Within DFT-PBE, α-BeSO₄ is found to have a length of lattice vector a of 4.609 Å and a cell parameter along the c axis of 6.978 Å. When BeSO4 (I-4) is measured, a = 4.493, c = 6.894 Å (tetragonal).
Within DFT-PBEsol, Sr2YNbO6 in P21/c is found to have a formation energy per atom of -3.19 eV/atom.
Within rVV10, hexagonal Laves phase Os₂Y is found to have a magnetic moment per atom of 0.00 μB per atom.
Within HSEsol, KAl₃S₂O₁₄H₆ in R3̄m is found to have a bulk modulus B of 65 GPa.
chalcopyrite GaAgTe₂ was studied in OFR2 (remark: without LO-TO splitting), where its highest optical phonon frequency at Γ equals 202 1/cm.
Sn₂P₂Se₆ in P2₁/c was studied in rev-vdW-DF2, where its length of lattice vector a equals 6.907 Å, its cell length b equals 7.632 Å, its cell parameter along the c axis equals 11.678 Å and its crystallographic angle β equals 124.69 deg. In experiments on Sn2P2Se6 (P21/c), a = 6.81, b = 7.679, c = 11.706 Å (diffraction structure determination, on the paper's own axes).
ZrCl3 in P63/mcm was studied in BEEF-vdW, where its V/N equals 29.4 Å³/atom. In the lab, ZrCl3 (C2/m) shows a volume of 40.84 Å³/atom (diffraction).
Within G0W0 from r2SCAN, GaSm₄SbS₉ in Aea2 (with r2SCAN cell and atomic positions) (remark: 4f levels left out) is found to have a computed band gap Eg of 3.50 eV. Measurements on it find a band gap of 2.23 eV (orthorhombic).
D8m V₅Si₃ was studied in revTPSS, where its length of lattice vector a equals 9.329 Å and its cell parameter along the c axis equals 4.679 Å. Experiment gives it a = 9.41, c = 4.747 Å (W5Si3 type).
Within vdW-DF-cx, Heusler AlHfPd₂ in Fm3̄m is found to have a formation energy per atom of -0.83 eV/atom.
Sm2O3 in C2/m was studied in DFT (LDA), where its V/N equals 14.3 Å³/atom. Experiment gives it a volume of 14.97 Å³/atom (diffraction).
Pd3Pb in Pm-3m was studied in BEEF-vdW, with its ensemble's spread, where its formation energy per atom equals -0.29 eV/atom. As measured, Pd3Pb (Pm-3m) has a formation enthalpy of -118.4 kJ/mol (high-temperature direct synthesis calorimetry).